- monoclinic Na2Ti2O5 [C2/m]: DFT-PBEsol mean atomic volume 13 Å³ per atom
- cubic IrIn2 [Fm-3m]: hybrid DFT (HSE06) formation energy from the elements -0.3 eV per atom
- monoclinic Cs2InGaSe4 [C2]: PET-MAD-S 1.6 (machine-learned potential) polycrystalline transverse sound velocity 1.299 km s⁻¹, Debye temperature from elastic constants 129.8 K
- cubic LiScNiSi [F-43m], +1.2% biaxial strain in the (001) plane: PBEsol+DMFT computed bandgap energy 0.6 eV
- orthorhombic La2NiSb [Amm2]: hybrid DFT (HSE06) (remark: without LO-TO splitting) highest Γ-point phonon frequency 161 1/cm
- Mo2RhPt [Pmmm]: DFT-PBEsol unit-cell parameter a 2.701 Å, length of lattice vector b 3.988 Å, lattice parameter c 5.413 Å, density ρ 13.95 g/cm3, average nearest-neighbor distance ⟨dNN⟩ 2.660 Å
- tetragonal MnNiCu2 [I4/mmm], on the lattice of MnPtCu2: DFT (LDA) density of states within about 0.2 eV of the Fermi energy 0.509 states/eV per atom, Fermi velocity averaged over the Fermi surface 4.693 10⁵ m/s, DOS spin polarization near EF -24.90 %, maximum site-projected spin moment 3.506 μB
- monoclinic Sc2O2IBr [C2/m]: rVV10 (remark: doubtful: the cell and its end members may not have kept one structure) excess enthalpy over a mechanical mixture of C2/m ScOI and C2/m ScOBr 13.04 meV/atom
- orthorhombic InSbS3 [Pmn21]: r2SCAN+D3(BJ) computed bandgap energy 1.0 eV
- NbNi2 [I4/mmm]: MACE-MPA-0 (machine-learned potential) frequency of the lowest Γ-point optical mode (negative values denote imaginary frequencies) 161.9 1/cm
- Sr4PbS5 [I4/mmm]: PET-OMAD-S (machine-learned potential) (remark: without LO-TO splitting) highest Γ-point phonon frequency 254 1/cm
- monoclinic Mg2Sn2PAs3 [C2]: DFT-PBEsol Debye temperature from elastic constants 257.7 K
- trigonal Mg3Zn3S5Se [P3m1]: DFT-PBEsol formation energy from the elements -1.1 eV per atom
- rhombohedral Cd4Zn3S5Te2 [R3m]: DFT-PBEsol Hill-averaged shear modulus GH 18.22 GPa, E_Hill 49.35 GPa, single-crystal elastic constant C11 81.55 GPa, single-crystal elastic constant C12 40.50 GPa, single-crystal elastic constant C13 39.67 GPa, single-crystal elastic constant C33 109.4 GPa
- tetragonal Mg2CdZnO4 [P-4m2]: DSH computed lowest direct bandgap 4.305 eV
- triclinic CuV2O6 [P-1], +1% uniaxial strain along [001], other dimensions held: hybrid DFT (HSE06) maximum site-projected spin moment 0.771 μB, energy relative to the unstrained structure 0.499 meV/atom, uniaxial tensile stress (negative in compression) 1.235 GPa; vs experiment: CuV2O6 (P-1): ordered moment 0.72 μB (for Cu, assuming one of two possible magnetic structures, extrapolated to 0 K, by neutron diffraction, on a powder)
- monoclinic SiGe4C [Cm]: DFT-PBEsol formation energy from the elements 0.3 eV per atom
- Mg2ZrO4 [Pbam]: DFT (r2SCAN) ⟨ε∞⟩ 3.561, isotropically averaged refractive index n(λ → ∞) 1.887
- tetragonal Fe2PtPd [P4/mmm], +1.6% biaxial strain in the (001) plane: HISS (remark: doubtful: it relaxed to a cell whose proportions differ from the given one's by over 8%) net magnetic moment μ 1.9 μB/atom
- tetragonal TaNbRh4Al6 [I4/mmm]: DFT (r2SCAN) unit-cell parameter a 4.164 Å, lattice parameter c 19.82 Å, density ρ 8.188 g/cm3, average nearest-neighbor distance ⟨dNN⟩ 2.611 Å
- Ti2RhPtGa2 [P-6m2], +0.8% biaxial strain in the (0001) plane: DFT (r2SCAN) unit-cell parameter a 4.423 Å, lattice parameter c 5.297 Å, density ρ 9.865 g/cm3, average nearest-neighbor distance ⟨dNN⟩ 2.562 Å, shortest Ti nearest-neighbour distance 2.579 Å, distance from Ti to its farthest first-shell neighbor 2.893 Å
- PtAg8 [I4/mmm]: EAM (force field) B0 104 GPa
- tetragonal Li2PbGeSe4 [I-42m]: MS0 mean atomic volume 24 Å³ per atom
- ScAgPtZn [F-43m]: DFT-PBEsol density of states within about 0.2 eV of the Fermi energy 0.490 states/eV per atom, Fermi velocity averaged over the Fermi surface 6.519 10⁵ m/s, Hill-averaged shear modulus GH 29.25 GPa, E_Hill 81.83 GPa, single-crystal elastic constant C11 148.5 GPa, single-crystal elastic constant C12 127.7 GPa